Calculated properties

formula	space group	system	method	remark	result	experimental value
zinc-blende CdTe	F-43m	-	DD-RSH-CAM	-	calculated maximum bandgap in the neighbourhood of the Fermi energy 1.549 eV; calculated E_gap (HOMO-LUMO) 1.549 eV	band gap 1.5 eV (bulk)
Na3TeH	P63/mmc, No. 194	substitutional antimony on the tellurium site, 1-in-6 replacement	RS-DDH	doubtful: the run may have ended in a false, metastable or unconverged electronic or spin state	calculated maximum bandgap in the neighbourhood of the Fermi energy 2.407 eV; calculated E_gap (HOMO-LUMO) 0.000 eV	-
Ca2Al2O5	Ima2, No. 46	substitutional cerium on the calcium site, 1-in-8 replacement	HISS	doubtful	calculated maximum bandgap in the neighbourhood of the Fermi energy 2.748 eV	-
BaCO3	Ama2, No. 40	substitutional lanthanum on the barium site, 1-in-6 replacement	hybrid DFT (HSE06)	-	calculated maximum bandgap in the neighbourhood of the Fermi energy 5.483 eV; calculated E_gap (HOMO-LUMO) 0.000 eV	-
BaCuSi2O6	I4/mmm, No. 139	neutral interstitial hydrogen, 40 atoms per supercell	r²SCAN50	doubtful	calculated maximum bandgap in the neighbourhood of the Fermi energy 6.021 eV	-
Ag2GeTe3	Cc	-	PBE0	doubtful	calculated maximum bandgap in the neighbourhood of the Fermi energy 1.039 eV; calculated E_gap (HOMO-LUMO) 1.039 eV	Ag2GeTe3 (phase not stated): band gap 0.25 eV (existence of the compound disputed)
Cd2HgSe3	R3, No. 146	substitutional gold on the cadmium site (site 1 of 2), 1-in-8 replacement	hybrid DFT (HSE06)	-	calculated maximum bandgap in the neighbourhood of the Fermi energy 0.473 eV; calculated E_gap (HOMO-LUMO) 0.000 eV	-
AsNbO4	Pc, No. 7	substitutional phosphorus on the oxygen site (site 3 of 4), 1-in-16 replacement	hybrid DFT (HSE06)	-	calculated maximum bandgap in the neighbourhood of the Fermi energy 1.712 eV; calculated E_gap (HOMO-LUMO) 1.712 eV; total spin magnetic moment of the cell 1 Bohr magnetons; maximum site-projected spin moment 0.490 Bohr magnetons	-
KNa2P	Pmmn, No. 59	neutral native phosphorus interstitial, 32 atoms per supercell	hybrid DFT (HSE06)	-	calculated maximum bandgap in the neighbourhood of the Fermi energy 0.689 eV; calculated E_gap (HOMO-LUMO) 0.689 eV; total spin magnetic moment of the cell 1 Bohr magnetons; maximum site-projected spin moment 0.207 Bohr magnetons	-
Pb3Ga3Ge2SbO14	P321	neutral Sb-on-Ga antisite, 46-atom cell	hybrid DFT (HSE06)	-	calculated maximum bandgap in the neighbourhood of the Fermi energy 3.756 eV; calculated E_gap (HOMO-LUMO) 3.756 eV	-
chalcopyrite CdSnP2	I-42d	-	hybrid DFT (HSE06)	-	calculated maximum bandgap in the neighbourhood of the Fermi energy 1.161 eV; calculated E_gap (HOMO-LUMO) 1.161 eV	band gap 1.17 eV (chalcopyrite, 298 K, direct)
rhombohedral Ba2BiTaO6	-	substitutional rhenium on the tantalum site, 1-in-4 replacement	GAM	doubtful	calculated maximum bandgap in the neighbourhood of the Fermi energy 0.887 eV	Ba2BiTaO6 (R-3): band gap 3.2 eV (film, 40 nm, optical absorption)
SrSnF6	P312, No. 149	neutral vacant fluorine site, 24 atoms per supercell	HSEsol	-	calculated maximum bandgap in the neighbourhood of the Fermi energy 3.961 eV; calculated E_gap (HOMO-LUMO) 2.037 eV; total spin magnetic moment of the cell 1 Bohr magnetons; maximum site-projected spin moment 0.157 Bohr magnetons	-
ilmenite MgTiO3	-	-	GW (G₀W₀@r²SCAN)	-	calculated maximum bandgap in the neighbourhood of the Fermi energy 5.831 eV; calculated E_gap (HOMO-LUMO) 5.831 eV	band gap 3.7 eV (geikielite)
Rb3PtH5	P4/mbm, No. 127	substitutional gallium on the platinum site, 1-in-4 replacement	DFT (PBEsol)	doubtful: the moment doesn't fit the electron count, so bands are partly filled on this k-mesh	calculated maximum bandgap in the neighbourhood of the Fermi energy 2.355 eV; calculated E_gap (HOMO-LUMO) 0.000 eV	-
SnGeSi6	P3m1, No. 156	substitutional gallium on the germanium site, 1-in-4 replacement	hybrid DFT (HSE06)	-	calculated maximum bandgap in the neighbourhood of the Fermi energy 0.430 eV; calculated E_gap (HOMO-LUMO) 0.000 eV	-
KVCl6	F-43m, No. 216	neutral vacant chlorine site, 32 atoms per supercell	hybrid DFT (HSE06)	doubtful	calculated maximum bandgap in the neighbourhood of the Fermi energy 1.221 eV	-
β-MgMoO4	-	substitutional gold on the magnesium site (site 2 of 2), 1-in-4 replacement	HSEsol	-	calculated maximum bandgap in the neighbourhood of the Fermi energy 2.128 eV; calculated E_gap (HOMO-LUMO) 2.128 eV; total spin magnetic moment of the cell 1 Bohr magnetons; maximum site-projected spin moment 0.588 Bohr magnetons	MgMoO4 (C2/m): optical gap 4.97 eV (the energy at which the edge's Urbach tails converge, from 100 to 500 K, by optical absorption, on a single crystal)
Si5C7	Pm, No. 6	neutral vacant carbon site (site 6 of 7), 24 atoms per supercell	r²SCAN0	-	calculated maximum bandgap in the neighbourhood of the Fermi energy 1.118 eV; calculated E_gap (HOMO-LUMO) 1.118 eV	-
MgSnO2	Aem2	-	HSE06+D3(BJ)	-	calculated maximum bandgap in the neighbourhood of the Fermi energy 2.076 eV; calculated E_gap (HOMO-LUMO) 2.076 eV	-
enargite-type Cu3PS4	-	substitutional antimony on the sulfur site (site 1 of 3), 1-in-16 replacement	DFT (PBEsol)	doubtful: the moment doesn't fit the electron count, so bands are partly filled on this k-mesh	calculated maximum bandgap in the neighbourhood of the Fermi energy 0.289 eV; calculated E_gap (HOMO-LUMO) 0.000 eV	-
Al7P3As3Sb	Imm2, No. 44	neutral vacant aluminum site (site 3 of 7), 28 atoms per supercell	DFT (PBEsol)	-	calculated maximum bandgap in the neighbourhood of the Fermi energy 0.557 eV; calculated E_gap (HOMO-LUMO) 0.000 eV	-
YCuPbS3	Pnma	Sn substituting for Pb, 1 in 8	PBEsol0	-	calculated maximum bandgap in the neighbourhood of the Fermi energy 3.008 eV; calculated E_gap (HOMO-LUMO) 3.008 eV	-
KAsS3	P21, No. 4	neutral sulfur on the arsenic site, 30 atoms per supercell	DFT (PBEsol)	-	calculated maximum bandgap in the neighbourhood of the Fermi energy 0.586 eV; calculated E_gap (HOMO-LUMO) 0.258 eV	-
Mg3MnN3	Cmcm	neutral Mg vacancy (5-fold site), 28-atom cell	hybrid DFT (HSE06)	doubtful	calculated maximum bandgap in the neighbourhood of the Fermi energy 0.934 eV	-
AuGa5Te8	C2, No. 5	neutral native tellurium interstitial, 56 atoms per supercell	hybrid DFT (HSE06)	doubtful	calculated maximum bandgap in the neighbourhood of the Fermi energy 0.449 eV; calculated E_gap (HOMO-LUMO) 0.449 eV	-
In3Ga2P2Sb3	C2, No. 5	substitutional nickel on the gallium site, 1-in-6 replacement	DFT (r2SCAN)	-	calculated maximum bandgap in the neighbourhood of the Fermi energy 0.203 eV; calculated E_gap (HOMO-LUMO) 0.000 eV	-
Pb4Sn3Se2Te5	Cm	In substituting for Pb (site 4 of 4), 1 in 12	hybrid DFT (HSE06)	-	calculated maximum bandgap in the neighbourhood of the Fermi energy 0.299 eV; calculated E_gap (HOMO-LUMO) 0.000 eV	-
CaSiO3-walstromite	-	substitutional sodium on the calcium site (site 3 of 3), 1-in-6 replacement	hybrid DFT (HSE06)	-	calculated maximum bandgap in the neighbourhood of the Fermi energy 4.566 eV; calculated E_gap (HOMO-LUMO) 1.826 eV; total spin magnetic moment of the cell 1 Bohr magnetons; maximum site-projected spin moment 0.474 Bohr magnetons	-
zircon-type LuVO4	I41/amd, No. 141	substitutional tungsten on the lutetium site, doped with 16.7% tungsten	DSH	doubtful	calculated maximum bandgap in the neighbourhood of the Fermi energy 3.478 eV	undoped LuVO4 (I41/amd): band gap 3.87 eV (luminescence excitation spectra)
chalcopyrite AgAlTe2	-	substitutional germanium on the tellurium site, 1-in-16 replacement	DFT (PBEsol)	-	calculated maximum bandgap in the neighbourhood of the Fermi energy 0.694 eV; calculated E_gap (HOMO-LUMO) 0.369 eV	undoped AgAlTe2 (I-42d): band gap 2.27 eV
ZnCrPO5	P-1, No. 2	-	r²SCAN+rVV10	-	calculated maximum bandgap in the neighbourhood of the Fermi energy 2.227 eV; calculated E_gap (HOMO-LUMO) 2.227 eV	-